hexagonal VS<sub>2</sub> in P6<sub>3</sub>mc, #186 / r2SCAN+D3(BJ) (remark: doubtful; without LO-TO splitting) / top zone-centre optical mode: 410 1/cm [observed: VS2 (P-3m1): highest zone-centre phonon = 390 cm⁻¹ (powder, 5 K, far-infrared absorption in a CsI pellet)]